Calculated properties

Hf2CoAs (P2_1/m) by r²SCAN -> main component Vzz of the EFG tensor at Co -3.97 ×10²¹ V/m², Co-site field-gradient asymmetry parameter 0.54, absolute value of eQV_zz/h at the cobalt nucleus 40.3 MHz, highest NQR transition frequency for Co 8.38 MHz, main component Vzz of the EFG tensor at As 1.32 ×10²¹ V/m², As-site field-gradient asymmetry parameter 0.38
RbFeTeO6 (P312) by r2SCAN+U -> TC 3.7 K, MFA critical temperature Tc 7.8 K, paramagnetic Curie temperature θp 7.8 K, bandwidth of spin-wave excitations 2.0 meV
NaCr2AmO8 (I-4m2) by r2SCAN shifted to the HSE06 gap -> calculated E_onset − Eg 0.03 eV, direct absorption onset at α = 10 μm⁻¹ 3.12 eV, α_dir(589 nm) 0.00 per μm, ideal solar cell efficiency for a 0.5 μm thick absorber with direct absorption only 15.6 %
TaW3Mo4 (Immm) by r²SCAN -> CIE 1976 lightness 80, CIE 1976 a* coordinate 1, b* (CIELAB color) 0.00, chroma (C*ab) 1
Tl4MgNi4O12 (P1) by r2SCAN+U -> per-atom electron population of the occupied Tl(6s) states 0.8, centroid of the occupied Tl 6s PDOS (E_VBM = 0) -5.60 eV, per-atom electron population of the occupied Tl(6p) states 0.7, centroid of the occupied Tl 6p PDOS (E_VBM = 0) -3.51 eV, per-atom electron population of the occupied Ni(3d) states 8.1, centroid of the occupied Ni 3d PDOS (E_VBM = 0) -3.22 eV
rhodium silicide (P2_1/c) by r²SCAN -> plasma energy ħω_p 1.40 eV, rms band velocity at the Fermi level 3.78 ×10⁵ m/s, λ × ρ0 98.0 ×10⁻¹⁶ Ω m², ħω_p,min 1.20 eV, largest principal value of ωp 1.64 eV, figure of merit ρλ along the optimal transport axis 74.4 ×10⁻¹⁶ Ω m² [lab value: RhSi (phase not stated): plasma energy 1.39 eV (unscreened, free-carrier (Drude) response, optical conductivity)]
ScPdAg2 (F-43m) by r²SCAN -> ΔEf -0.4 eV atom⁻¹
Cs3Pb2PaS6 (C2/m) by r2SCAN+rVV10 shifted to the HSE06 gap -> direct absorption onset at α = 1 μm⁻¹ 3.21 eV, calculated E_onset − Eg 0.58 eV, direct absorption onset at α = 10 μm⁻¹ 3.51 eV, α_dir(589 nm) 0.00 per μm, ideal solar cell efficiency for a 0.5 μm thick absorber with direct absorption only 2.7 %
MgSc3Hf2N6 (C2/m) by r²SCAN -> imaginary part of the interband dielectric function at 0.5 eV 1.8, imaginary part of the interband dielectric function at 0.75 eV 2.3, imaginary part of the interband dielectric function at 1 eV 1.1, imaginary part of the interband dielectric function at 1.25 eV 0.33, imaginary part of the interband dielectric function at 1.5 eV 0.16, imaginary part of the interband dielectric function at 2 eV 0.26
Zr2Ni2Sb (P4/mbm) by r²SCAN -> ΔEf -0.6 eV atom⁻¹
Sc2SiTe (R-3m) by r²SCAN -> V/N 23 Å³/atom
LaZn3P3 (P6_3/m) by HSE06 -> calculated direct band gap 1.48 eV, calculated electronic band gap Eg with SOC included 1.08 eV [lab value: LaZn3P3 (hexagonal ScAl3C3-type, P63/mmc): band gap 0.4 eV (powder, UV-Vis diffuse reflectance)]